Calculated properties

We ran PBEsol on β-NaFeO2-type magnesium silicon nitride (-1% uniaxial strain along [100]) and found that its calculated E_gap is 4.04 eV. Experiment gives unstrained MgSiN2 (wurtzite-type superstructure, orthorhombic, Pna21) a band gap of 5.6 eV (powder, X-ray absorption and emission spectroscopy).
When Co1 Hg1 O2 [R3m, #160] is calculated with TPSS (remark: not the ground state), the net magnetization is 0.25 μB/atom.
When Pb2TiVO6 [P4/mmm] is calculated with LDA, the formation energy is -2.39 eV per atom.
We ran GW (G0W0 from PBE) on Zn2STe [P-4m2] (-3% biaxial strain in the (001) plane, other dimensions held) and found that its calculated E_gap is 1.67 eV. Measurements on unstrained ZnS0.5Te0.5 (alloy) find a band gap of 2.36 eV.
We ran MACE-MPA-0 (machine-learned potential) on As1 Ba1 Li2 Mg1 O8 P1 [P3, #143] and found that its formation energy is -2.49 eV per atom.
We ran MACE-MPA-0+D3(BJ) (machine-learned potential) on Al1 Ga2 Lu1 S6 [R3, #146] (+3% biaxial strain in the (0001) plane) and found that its atomic volume is 19.8 A^3/atom.
We ran r2SCAN on Al2 Ga1 In1 Sb4 [P-4m2, #115] and found that its atomic volume is 30.5 A^3/atom.
We ran PBE on Fe3 Mn1 Pt4 [I4/mmm, #139] (on the lattice of MnFe3Ni4) and found that its net magnetization is 1.30 μB/atom.
We ran rev-vdW-DF2 on SnGeSe2 [Pmc21] (-2% uniaxial strain along [100]) and found that its CBM effective mass is 0.25 m0.
We ran PBE on a sheet of GeSe (on the lattice of GeS) and found that its electron affinity is 3.66 eV.
When Li7 Pb2 [Cmmm, #65] (-0.75% uniaxial strain along [100]) is calculated with r2SCAN, the a-axis lattice constant is 9.961 Å, the cell length b is 13.98 Å, the c lattice constant is 4.768 Å, the mass per unit volume is 4.632 g/cm^3, the average nearest-neighbour interatomic distance is 2.778 Å and the shortest Li nearest-neighbour distance is 2.716 Å. Experiment gives unstrained Li7 Pb2 (hexagonal, P321) a density of 4.53 g/cm³ (helium displacement densitometer).
We ran PBEsol on Ga2 Li2 Na1 [I4/mmm, #139] (on the lattice of Li2SrGa2) and found that its average nearest-neighbour interatomic distance is 2.689 Å and its mean distance d_avg of the 18 nearest atoms from the Na site is 3.465 Å.
We ran rigid-ion Morse (force field) on O6 Sr2 Ti1 Zr1 [Fm-3m, #225] (-2% biaxial strain in the (111) plane) and found that its atomic volume is 12.8 A^3/atom.
We ran LDA on ZrI4 [P2/c] (+1.2% uniaxial strain along [100]) and found that its E(ε) − E(0) is 0.262 meV/atom and its uniaxial stress (+ tensile, − compressive) is 0.180 GPa.
We ran rigid-ion Morse (force field) on Ca1 O6 Sn2 Sr1 [P4/mmm, #123] and found that its atomic volume is 13.2 A^3/atom.
We ran PBEsol on Nb2 O10 Ta1 V1 [Pm, #6] and found that its directional harmonic mean hole mass ⟨1/mh*⟩⁻¹ is 2.267 m0.
We ran PET-OMat-S (machine-learned potential) on Hf1 N3 Zr2 [Immm, #71] (remark: without LO-TO splitting) and found that its top zone-centre optical mode is 486 cm^-1.
When SnGeO4 [P2/c] (+2% biaxial strain in the (001) plane, other dimensions held) is calculated with PBE, the average nearest-neighbour interatomic distance is 1.950 Å, the shortest Ge nearest-neighbour distance is 1.915 Å and the maximum distance from Ge to its first-shell neighbors is 1.987 Å.
We ran r2SCAN on trigonal platinum dibismuthide [P31m, #157] and found that its atomic volume is 26.8 A^3/atom. As measured, PtBi2 (Pa-3) has a volume of 25.08 Å³/atom (diffraction).
We ran PBE+D3(BJ) on Al1 Ba1 Ge1 [P-6m2, #187] (+2.25% biaxial strain in the (0001) plane) and found that its atomic volume is 28.5 A^3/atom.
When Cd1 Se2 Zn1 [P3m1, #156] is calculated with Stillinger-Weber (force field), the atomic volume is 25.1 A^3/atom.
When C1 Hf6 N5 [C2/m, #12] is calculated with LDA, the density of states N(E) averaged over approximately EF ± 0.4 eV is 0.260 states/eV per atom.
We ran PBEsol on cesium hexafluorostannate [Fm-3m, #225] and found that its formation energy is -2.77 eV per atom.
When wurtzite SiGe is calculated with Tersoff (force field), the atomic volume is 21.3 A^3/atom.
We ran r2SCAN on Ag6 Mn2 Na8 O9 [P-3, #147] and found that its maximum local spin moment is 4.310 μ_B.
We ran LDA on CoCuSb6 [Pmn21] (+4.5% uniaxial strain along [010]) and found that its atomic volume is 23.0 A^3/atom.
When potassium tungstate [Fd-3m, #227] is calculated with PBEsol (remark: doubtful: it includes the strain energy of another functional's geometry), the formation energy is -2.18 eV per atom. Experiment gives K2WO4 (C2/m) a formation enthalpy of -1510.3 kJ/mol, or -2.2362 eV/atom.
We ran PBE on G-phase Hf6Ni16Ge7 and found that its net magnetization is 0.00 μB/atom.
When selenium disulfide [C2, #5] (P1 order with 33% unlike pairs) is calculated with HSEsol, the calculated E_gap is 2.12 eV.
We ran PBEsol on Pb4 S2 Se1 Te1 [Cmmm, #65] (+1% uniaxial strain along [010]) and found that its atomic volume is 28.6 A^3/atom.
We ran r2SCAN on MnFePtNi9 [Amm2] and found that its density of states N(E) averaged over approximately EF ± 0.4 eV is 0.833 states/eV per atom, its degree of spin polarisation around EF is -59.76 % and its maximum local spin moment is 3.621 μ_B.
When a sheet of NbS2 (+6% biaxial strain in its plane) is calculated with PBE (remark: without LO-TO splitting), the top zone-centre optical mode is 357 cm^-1.